First-principles data

Mn₃Sn [P6₃/mmc, no. 194] | MACE-MPA-0 (machine-learned potential) | volume per atom: 13.9 Å³/atom; vs observed: volume 15.77 Å³/atom (diffraction)
Ga₂PAs [Cm, no. 8] | GGA-PBEsol | electron effective mass m*: 0.16 m₀
GaSe, sheet, two layers, turned 180°, Se over a hollow | HSE | calculated energy band gap: 2.32 eV
In₂Al₂SbAs₂P [Pmm2, no. 25], m/n superlattice, m = 1, n = 1 | GGA-PBE | D_calc: 4.489 g/cm³ | ⟨dNN⟩: 2.534 angstrom | a-axis length: 4.250 angstrom | lattice parameter b: 8.503 angstrom | c lattice constant: 6.000 angstrom | mean separation ⟨d⟩ between antimony and its 4 closest neighbors: 2.727 angstrom
AgCu₂Sn [P3m1, no. 156] | GGA-PBEsol | volume per atom: 16.3 Å³/atom
BiSbS₃, free-standing 2D crystal, bilayer, one layer rotated by 180°, S directly above Bi | PET-MAD-S 1.6+D3(BJ) (machine-learned potential) | interlayer binding energy of the bilayer: 0.336 J/m2
Rb₂SnCdI₆ [P4/m, no. 83] | PET-OMat-S (machine-learned potential) | K0: 17 GPa
ThPSe [P4/nmm, no. 129] | GGA-PBEsol | formation energy from the elements: -1.48 eV/atom